{"compound": "Sn2ClF3", "space_group": "P213", "method": "an independent-particle absorption spectrum (r²SCAN, shifted to HSE06's gap)", "birefringence at 589 nm": 0.000, "refractive index at 589 nm": 2.01, "theoretical height of the onset of absorption above the band gap [eV]": 0.02}
{"compound": "YIrGa2", "space_group": "Cmcm", "method": "DFT-r2SCAN", "net magnetic moment [μB per atom]": 0.00}
{"compound": "Sm3SnC", "space_group": "Pm-3m", "method": "DFT-PBEsol", "volume [Å³ per atom]": 24.4}
{"compound": "Mg5CuAg3", "space_group": "P-31m", "method": "DFT-r2SCAN", "density [g/cm³]": 5.28, "energy above competing phases [meV/atom]": 31, "cohesive energy [eV/atom]": 2.48, "states at Fermi level [per eV per atom]": 0.27}
{"compound": "Cs4ZnSbCl3", "space_group": "Pmn21", "method": "DFT-HSE06", "volume [Å³ per atom]": 41.9}
{"compound": "Y2Sc2Si2C", "space_group": "I4/mmm", "method": "DFT-r2SCAN", "formation energy [eV per atom]": -0.88}
{"compound": "calcium nickel nitride (CaNiN)", "space_group": "P4/mmm", "measured": "CaNiN (P42/mmc): volume = 14.98 Å³/atom (diffraction)", "method": "DFT-PBEsol", "volume [Å³ per atom]": 14.5}
{"compound": "hafnium carbodiimide (Hf(CN2)2)", "space_group": "Pnnm", "method": "r²SCAN+rVV10", "theoretical band gap [eV]": 2.68}
{"compound": "UIr3B2", "space_group": "P6/mmm", "method": "r²SCAN+rVV10, from the Fermi surface", "mean plasma frequency [eV]": 4.05}
{"compound": "NaBaIrH6", "space_group": "F-43m", "method": "DFT-r2SCAN", "electronic permittivity by r2SCAN": 3.47}
{"compound": "Zr2CdTe", "space_group": "Fm-3m", "system": "wavelength: 633, thickness: 10", "method": "PBEsol, for the best-conducting or the mean polarisation", "energy of the lowest plasmon for the best-conducting or the mean polarisation [eV]": 16.41}
{"compound": "Ba2NbSbO6", "space_group": "R3", "method": "DFT-r2SCAN", "volume [Å³ per atom]": 16.4}